Task: estimate the DFT-HSE06 result for neutral antisite platinum on the copper sublattice in Pt2CuAl in I4/mmm, No. 139 (32 atoms per supercell, pure elements as reference) (remark: doubtful: it includes the strain energy of another functional's geometry).
Answer: defect formation enthalpy ΔH_f 0.64 eV

Q: What does optB88-vdW give for Sn2Ge3C in P3m1, No. 156?
A: The mean density of states in a window of roughly ±0.2 eV centred on E_F is 0.112 states/eV per atom.

Task: estimate the DFT-PBEsol result for the (010) facet of Ta5Pt in Cmmm, No. 65 (t_film = 20.2 Å).
Answer: E_vac − E_F 4.74 eV

Q: What does DFT-HSE06 give for ZnSiO3 in Amm2?
A: The computed band gap is 4.84 eV.

Task: estimate the DFT-r2SCAN result for the (11-20) surface of PdNi7 in R-3m (5.0 Å film).
Answer: total magnetic moment per atom 0.77 μB per atom

Task: estimate the DFT-r2SCAN result for a neutral Cu interstitial in GaAlAsSb in P-4m2 (32-atom cell, from the pure elements).
Answer: defect formation enthalpy ΔH_f 1.79 eV

Task: estimate the DFT-r2SCAN result for the (001) facet of AgSbS2 in P2/c, No. 13 (t_film = 10.8 Å).
Answer: computed E_g^dir 1.644 eV
In the lab, bulk AgSbS2 (miargyrite, monoclinic, Cc) shows a band gap of 1.72 eV (powder, diffuse reflectance spectroscopy).

Task: estimate the BEEF-vdW result for a (001)-cut slab of Ni2Al5 (around 10 Å in thickness).
Answer: mean density of states in a window of roughly ±0.2 eV centred on E_F 0.390 states/eV per atom

Task: estimate the DFT-r2SCAN result for Rb substituting for Ba in BaAg2BiAs in P4/nmm (1 in 8).
Answer: mean density of states in a window of roughly ±0.4 eV centred on E_F 0.279 states/eV per atom

Task: estimate the vdW-DF2 result for a neutral gold interstitial in YAu2Al3 in P6/mmm, No. 191 (54-site supercell) (remark: doubtful).
Answer: mean density of states in a window of roughly ±0.4 eV centred on E_F 0.289 states/eV per atom

Task: estimate the DFT-r2SCAN result for Zr3TiNb2Sn2Pb in Amm2, No. 38.
Answer: average distance from Nb to its 4 nearest neighbors 2.827 Å

Task: estimate the optB88-vdW result for the (010) facet of BaCuCrTe3 in P21/m, No. 11 (t_film = 6.3 Å).
Answer: total magnetic moment per atom 0.50 μB per atom

Task: estimate the DFT-PBEsol result for Ge substituting for As in Rb2SnAs2 in Ibam (1 in 12).
Answer: M_tot per cell 1 Bohr magnetons and largest atomic spin magnetic moment 0.311 Bohr magnetons

Task: estimate the DFT-PBEsol result for a neutral cesium vacancy in CsLaIn2Br6 in R3, No. 146 (40-site supercell).
Answer: average outward movement of the atoms coordinating the defect site 0.084 Å and maximum host-atom displacement 0.461 Å

Q: What does PBEsol+D3 give for CdIn2GeAs4 in I-42m, No. 121?
A: The computed band gap is 0.00 eV.

Q: What does DFT (LDA) give for Ag2GeSSe2 in Cmc21, No. 36 (remark: doubtful: it includes the strain energy of another functional's geometry)?
A: The ΔH_f is -0.13 eV atom⁻¹.

Task: estimate the DFT-HSE06 result for La6InPbGe in P-6, No. 174.
Answer: B_0 45 GPa

Q: What does PBEsol+DMFT give for Ga substituting for Pt in L10 NiPt in P4/mmm (1 in 16)?
A: The maximum long-time d-shell magnetic moment in the paramagnetic phase is 0.297 Bohr magnetons and the highest instantaneous on-site magnetic moment of the d electrons is 1.062 Bohr magnetons.

Q: What does TASK give for the (010) facet of Y2S3 in Pnma, No. 62 (t_film = 7.7 Å)?
A: The ionization energy is 6.12 eV.

Q: What does optPBE-vdW give for a sheet of PdV2S2Se4 in C2/m (2 layers)?
A: The mean density of states in a window of roughly ±0.2 eV centred on E_F is 0.281 states/eV per atom.

Q: What does DFT-PBEsol give for the (110) surface of RhCo in P4mm (7.4 Å film)?
A: The computed band gap is 0.00 eV.

Q: What does DFT (LDA) give for the (100) surface of Au3Ag7 in C2/m (14.4 Å film)?
A: The mean density of states in a window of roughly ±0.2 eV centred on E_F is 0.302 states/eV per atom.

Q: What does DFT-r2SCAN give for a (110)-cut slab of MgRu2Al3 (roughly 9 angstroms thick, using the ordered phase's crystallographic axes)?
A: The E_vac − E_F is 4.41 eV.

Q: What does rVV10 give for Sn2Se3 in R-3m?
A: The mean density of states in a window of roughly ±0.4 eV centred on E_F is 0.493 states/eV per atom.